Calculated properties

With PET-OMAD-S (machine-learned potential), we obtain for RuSiO4 in I41md, #109 an atomic volume of 9.1 Å³ per atom.

With PW91, we obtain for ZnSe (zinc(II) selenide) in P63/mmc, #194 an atomic volume of 19.4 Å³ per atom. In the lab, ZnSe (F-43m) shows a volume of 22.76 Å³/atom (diffraction).

Calculations on AgScO2 in P63/mmc with PET-OMAD-S (machine-learned potential) yield an atomic volume of 13.5 Å³ per atom.

With DFT-PBEsol, we obtain for LaCu2 in P6/mmm, #191 (at a pressure of 5 GPa) an atomic volume of 18.6 Å³ per atom. Experiment gives LaCu2 (P6/mmm) at ambient pressure a volume of 20.81 Å³/atom (diffraction).

With AM05+SOC, we obtain for AlB3N4 in P-43m an atomic volume of 7.0 Å³ per atom.

With DFT (LDA), we obtain for ordered PbTe0.75Se0.25 in Pm-3m, #221 an atomic volume of 31.5 Å³ per atom.

Calculations on SrZn2P2 in P-3m1, #164 with DFT-PBEsol yield an atomic volume of 19.9 Å³ per atom.

Calculations on alpha-germanium monotelluride in R3m, #160 (under uniaxial strain of -1% in the [1-100] direction) with DFT (r2SCAN) yield an atomic volume of 27.8 Å³ per atom. Measurements on unstrained GeTe (Fm-3m) find a volume of 26.81 Å³/atom (diffraction).

With PET-OMAD-S+D3(BJ) (machine-learned potential), we obtain for half-Heusler ScNiSb ((001) biaxial strain, ε = +2.25%) an atomic volume of 18.2 Å³ per atom.

Calculations on ordered Mg0.5Zn0.5O in P-4m2, #115 ((100) biaxial strain, ε = -1.6%) with DFT-PBEsol yield an atomic volume of 11.6 Å³ per atom.

With DFT-PBEsol, we obtain for fcc copper an atomic volume of 11.3 Å³ per atom. Experiment gives it a volume of 11.83 Å³/atom (diffraction).

Calculations on Ge3Si in P-4m2 with vdW-DF-cx yield an atomic volume of 22.6 Å³ per atom.

Calculations on hexagonal lanthanum oxysulfide with rSCAN yield an atomic volume of 19.7 Å³ per atom. Experimentally, it has a volume of 19.70 Å³/atom (diffraction).

Calculations on layered alpha-lithium aluminum oxide (at a pressure of 3 GPa) with DFT-PBEsol yield an atomic volume of 7.9 Å³ per atom. Measurements on LiAlO2 (P41212) at ambient pressure find a volume of 10.43 Å³/atom (345 K, diffraction).

With DFT-PBEsol, we obtain for BeO in P42/mnm an atomic volume of 7.1 Å³ per atom. Measurements on BeO (P42/mnm) find a volume of 6.97 Å³/atom (diffraction).

Calculations on hcp titanium (at a pressure of 3 GPa) with MEAM (force field) yield an atomic volume of 16.9 Å³ per atom. Experimentally, Ti (P63/mmc) at ambient pressure has a volume of 17.66 Å³/atom (diffraction).